Simulation summary

r2SCAN+rVV10 gives monoclinic Ti<sub>3</sub>SnO<sub>8</sub> [P2, monoclinic] a computed E<sub>g</sub> of 2.9 eV. r2SCAN predicts that the (101) surface of LaMgRh [Pnma] (remark: on (101), C next to La, H to La and Rh) has a r²SCAN barrier height ΔE‡ for dissociating adsorbed CH<sub>4</sub> of 0.88 eV, a CH<sub>4</sub> dissociation barrier starting from the gas-phase molecule at the r2SCAN level of 0.664 eV, a r2SCAN final-state (FS) energy of CH<sub>4</sub> split into neighbouring adsorbates of -0.34 eV and a r2SCAN transition-state energy for CH<sub>4</sub> dissociation of 0.66 eV. HSE06 predicts that Li2Ta4O11 [R-3c] has a formation energy from the elements of -2.8 eV atom⁻¹. r2SCANh predicts that monoclinic ZnSn<sub>7</sub>Nb<sub>8</sub>O<sub>28</sub> [C2, monoclinic] has a volume per atom of 14 Å³ per atom. r2SCAN gives tetragonal Y<sub>2</sub>MgGe<sub>2</sub>(301) surface [P4/mbm, tetragonal] a specific surface energy of 1.3 J/m2. r2SCAN gives Li4Sn3O8 [P4132] a magnetization M of 0.0 Bohr magnetons per atom. r2SCAN predicts that orthorhombic Cr<sub>2</sub>SiO<sub>4</sub> [Fddd, orthorhombic] has a K<sub>0</sub> of 118 GPa. Measurements on it find a bulk modulus of 94.7 GPa (thenardite structure, high-pressure structure refinement). r2SCAN, harmonic gives MgTiPt2 [Fm-3m] a frequency of the lowest-lying optic mode at the Brillouin-zone centre (r²SCAN, imaginary taken as negative) of 63 cm^-1, a highest zone-centre mode frequency from r²SCAN, neglecting LO–TO splitting of 304 cm^-1, an ω<sub>min</sub> at cell-doubling q-points (r2SCAN, negative if imaginary) of 35 cm^-1, a r2SCAN imaginary soft-mode frequency (most negative value, 0 if none) of -42 cm^-1 and a maximum phonon frequency (r2SCAN) of 329 cm^-1. r2SCAN gives Ho2NiIn [P4/mmm] a formation energy from the elements of -0.5 eV atom⁻¹. r2SCAN predicts that orthorhombic Y<sub>3</sub>Ni<sub>3</sub>Zn [Cmcm, orthorhombic] has a volume per atom of 19 Å³ per atom. r2SCAN+U+rVV10 gives InMoO3 [P21/m] a calculated density of 6.02 g/cc and an energy above the convex hull of competing phases of 169 meV/atom. PBEsol predicts that a dilute Bi solute in MoGe2 [Pnma] has a ΔH<sub>sol</sub>(Bi) of 1.47 eV, a solution energy of Bi at the solubility limit of 1.47 eV and a Bi impurity relaxation volume Ω<sub>rel</sub> of 10.3 Å3. r2SCAN gives orthorhombic Pt<sub>3</sub>CuAl [Cmmm, orthorhombic] a calculated density of 15.85 g/cc, an energy above the convex hull of competing phases of 39 meV/atom, a cohesive energy of 5.50 eV atom⁻¹ and an electronic density of states at the Fermi level N(E<sub>F</sub>) of 0.47 per eV per atom. G0W0 with spin-orbit coupling gives monoclinic Cd<sub>2</sub>Sn<sub>2</sub>As<sub>3</sub>P [C2, monoclinic] a computed E<sub>g</sub> of 0.3 eV. r2SCAN gives WAs2 [C2/m] a calculated density of 10.86 g/cc, an energy above the convex hull of competing phases of 17 meV/atom, a cohesive energy of 4.63 eV atom⁻¹ and an electronic density of states at the Fermi level N(E<sub>F</sub>) of 0.35 per eV per atom. r2SCAN predicts that A15 Mo<sub>3</sub>Ga has a shear modulus of 127 GPa and an E-modulus of 325 GPa. HSE06 predicts that orthorhombic CuGeAsS [Pca2<sub>1</sub>, orthorhombic] has a computed smallest direct band-gap energy E<sub>g</sub>,dir of 1.19 eV. r2SCAN+U predicts that monoclinic Mn<sub>7</sub>Si<sub>3</sub>O<sub>14</sub> [P2<sub>1</sub>, monoclinic] has a K<sub>0</sub> of 114 GPa. r2SCAN gives β-brass (CuZn) a volume per atom of 12 Å³ per atom. In the lab, CuZn (Pm-3m) shows a volume of 12.77 Å³/atom (diffraction). r2SCAN predicts that Sc2Sn3O9 [P63/mcm] has a magnetization M of 0.0 Bohr magnetons per atom. r2SCAN predicts that interstitial O in CuGe12Si16P3 [P1] (remark: with the framework broken) has an interstitial oxygen binding energy of 3.39 eV. r2SCAN predicts that orthorhombic Lu<sub>2</sub>Mo<sub>3</sub>O<sub>12</sub>(100) surface [Pbcn, orthorhombic] has a specific surface energy of 0.4 J/m2. r2SCAN gives orthorhombic La<sub>4</sub>Pd<sub>3</sub>Cu(110) surface [Pmm2, orthorhombic] a specific surface energy of 0.9 J/m2. r2SCAN gives orthorhombic Tb<sub>3</sub>Pt<sub>4</sub>Si<sub>4</sub> [Immm, orthorhombic] a volume per atom of 18 Å³ per atom. r2SCAN+U gives LiNi2O4 [Imma] a K<sub>0</sub> of 148 GPa. the study of a defect in HSE06 (with r2SCAN+rVV10's lattice and size correction) gives a P<sub>Te</sub> center in smirnite (Bi<sub>2</sub>O<sub>2</sub>(TeO<sub>3</sub>)) an E<sub>C</sub> − E<sub>D</sub> (HSE06) of 0.06 eV, a defect acceptor ionization energy E<sub>A</sub> − E<sub>V</sub> calculated with HSE06 of 3.23 eV and a distance of the deepest charge transition level from the closer band edge, calculated with HSE06 of 0.06 eV. r2SCAN predicts that orthorhombic Nb<sub>5</sub>Ru [Cmmm, orthorhombic] has a magnetization M of 0.0 Bohr magnetons per atom. r2SCAN predicts that monoclinic Mg<sub>2</sub>Ta<sub>2</sub>O<sub>7</sub> [P2<sub>1</sub>/c, monoclinic] has a calculated density of 6.38 g/cc, an energy above the convex hull of competing phases of 113 meV/atom and a cohesive energy of 6.57 eV atom⁻¹. r2SCAN+rVV10 predicts that trigonal LiPt<sub>2</sub>Te<sub>3</sub> [P-3m1, trigonal] has a K<sub>0</sub> of 38 GPa. r2SCAN predicts that Mn3Fe [P1] has a K<sub>0</sub> of 75 GPa. HSE06 gives hexagonal BiTa<sub>7</sub>O<sub>19</sub> [P-6c2, hexagonal] a computed smallest direct band-gap energy E<sub>g</sub>,dir of 4.52 eV and a computed band gap in the presence of spin-orbit coupling of 4.06 eV. r2SCAN+rVV10 gives rhombohedral CaHfN<sub>2</sub> [R-3m, rhombohedral] a K<sub>0</sub> of 185 GPa.